Computed values

LDA gives Mo2RuNi intermetallic (No. 123) a calculated bandgap of 0.00 eV. M06-SX gives magnesium cadmium zinc selenide (Mg2Cd2ZnSe5) (No. 44) (using the Mg2Cd2ZnS5 cell parameters) a calculated bandgap of 3.01 eV. PBEsol predicts that HgGe2Sn2Te5 (No. 44) has a formation energy from the elements of -0.15 eV per atom. HSE06 predicts that magnesium mercury telluride (MgHgTe2) (No. 31) has a maximum first-shell bond length around mercury of 2.850 Å. r2SCAN predicts that SrSeO4 (strontium selenate) (No. 88) (under biaxial strain of -2.25% in the (001) plane) has an atomic volume of 13.6 Å^3/atom. In the lab, unstrained SrSeO4 (P21/c) shows a volume of 14.52 Å³/atom (diffraction). DD-RSH-CAM gives ScBi2SbS6 (No. 1) (uniaxial [001] strain of +1.2%) a calculated bandgap of 2.47 eV. optB86b-vdW gives hafnium tantalum titanium nitride (HfTaTi2N4) (No. 25) a formation energy from the elements of -1.72 eV per atom. rVV10 predicts that CdHg2S3 (P1) has a largest normal-mode wavenumber at the simulation cell's Brillouin-zone center of 315.3 cm-1 and a mixing enthalpy with respect to P3221 HgS and P3221 CdS of 9.991 meV/atom. LDA predicts that CdNbPt2 intermetallic (No. 123) has an elastic modulus C33 of 306.0 GPa, an elastic modulus C44 of 96.14 GPa, a Voigt-Reuss-Hill Poisson ratio ν_VRH of 0.319, a longitudinal sound velocity vl (polycrystalline) of 4.606 km s⁻¹, a transverse acoustic velocity vT in polycrystalline form of 2.374 km s⁻¹ and a Debye temperature derived from elastic moduli of 314.7 K. HSE06 predicts that BeZn2STe2 (No. 186) (under biaxial strain of +1.5% in the (11-20) plane) has a calculated minimum vertical band gap of 1.310 eV, an energy difference ΔE with respect to the unstrained lattice of 4.012 meV/atom and an avg. in-plane stress (+ = tension) of 1.784 GPa. MACE-MPA-0 (machine-learned potential) predicts that BiSeO (No. 139) (at 6 GPa) has an atomic volume of 19.8 Å^3/atom. WC gives Y3Au2In (P4/mmm) (remark: without LO-TO splitting) a maximum zone-center phonon frequency (no LO-TO splitting) of 174 cm-1. PBEsol+D3(BJ) predicts that NaYOsH6 (F-43m) has a min. optical phonon freq. at Γ (imag. as negative) of 170.1 cm-1, a one-third of the trace of the high-frequency dielectric tensor of 5.493, a n∞ (orientational average) of 2.344 and a birefringence n∥ − n⊥ relative to the optic axis of 0.000. PET-MAD-S 1.6 (machine-learned potential) predicts that perovskite Ti3AlC (remark: without LO-TO splitting) has a maximum zone-center phonon frequency (no LO-TO splitting) of 670 cm-1. r2SCAN+D3(BJ) gives TiAs2O6H2 (No. 147) (using the TiAs2O6F2 cell parameters) (remark: without LO-TO splitting) a maximum zone-center phonon frequency (no LO-TO splitting) of 2249 cm-1. r2SCAN gives Ru2IrAg intermetallic (No. 47) a density of states N(E) averaged over approximately EF ± 0.2 eV of 1.085 states/eV per atom, an average Fermi velocity of 3.592 10⁵ m/s, a polarization-averaged intraband plasma energy of 6.054 eV and a (ρλ)_avg over directions of 6.651 10⁻¹⁶ Ω m². HSE06 gives RuPdInGa (Pmmm) a calculated bandgap of 0.00 eV. r2SCAN+D3(BJ) gives Ca2SCl2 (No. 164) (remark: without LO-TO splitting) a maximum zone-center phonon frequency (no LO-TO splitting) of 295 cm-1. EAM (force field) gives TaAl2 intermetallic (No. 191) (remark: doubtful: it relaxed to a cell whose proportions differ from the given one's by over 8%; without LO-TO splitting) a maximum zone-center phonon frequency (no LO-TO splitting) of 248 cm-1. r2SCAN predicts that 2H delafossite YCuO2 (under biaxial strain of -1% in the (0001) plane) has an a of 3.498 Å, a cell parameter along the c axis of 11.40 Å, a ρ_calc of 5.070 g/cm^3, an average nearest-neighbor distance of 1.925 Å, a minimum first-shell distance around O of 1.810 Å and a maximum first-shell bond length around oxygen of 1.810 Å. When unstrained YCuO2 (P63/mmc) is measured, a = 3.522, c = 11.42 Å (powder). AM05 gives Mn3Si (trimanganese silicide) (No. 223) a formation energy from the elements of -0.38 eV per atom. In the lab, Mn3Si (Fm-3m) shows a formation enthalpy of -137 kJ/mol, or -0.356 eV/atom (298 K). r2SCAN+SOC gives HfCo3 intermetallic (No. 221) a magnetization M of 0.70 μ_B/atom. As measured, HfCo3 (C15, Fd-3m) has a saturation moment per atom of 0.09 μB. HISS gives cesium zinc bismuth fluoride (CsZnBiF6) (No. 149) a min. optical phonon freq. at Γ (imag. as negative) of -54.51 cm-1. SevenNet-l3i5 (machine-learned potential) gives molybdenum ruthenium silicide (MoRu3Si4) (No. 146) a min. optical phonon freq. at Γ (imag. as negative) of 102.5 cm-1. PBEsol predicts that LiTiRhPb intermetallic (No. 216) (uniaxial [001] strain of +1%) has an atomic volume of 15.8 Å^3/atom. PET-MAD-S 1.6 (machine-learned potential) predicts that Cu2O (Pn-3m) (remark: without LO-TO splitting) has a maximum zone-center phonon frequency (no LO-TO splitting) of 661 cm-1. Measurements on it find a highest zone-centre phonon of 605 cm⁻¹ (cuprite, single crystal, infrared reflectance with Kramers-Kronig transformation). WC predicts that Sr2Zn3Al5 (P-4m2) has an atomic volume of 20.6 Å^3/atom. PBEsol gives Ca2SbPtN2 (Pmmm) a formation energy from the elements of -0.52 eV per atom. r2SCAN gives Cu2Al (Fm-3m) a ρ_calc of 5.728 g/cm^3, an average nearest-neighbor distance of 2.439 Å, an a of 5.632 Å and a mean Cu-site bond distance (CN = 4) of 2.439 Å. HSE06 gives LiFeF6 (R-3) (+5.4% shear strain between [0001] and [11-20]) (remark: without LO-TO splitting) a maximum zone-center phonon frequency (no LO-TO splitting) of 685 cm-1. PBEsol gives SrPtCu intermetallic (No. 187) a formation energy from the elements of -0.42 eV per atom. PBEsol gives MgHg3S2Te2 (No. 160) (under biaxial strain of -1% in the (0001) plane) (remark: without LO-TO splitting) a maximum zone-center phonon frequency (no LO-TO splitting) of 280 cm-1.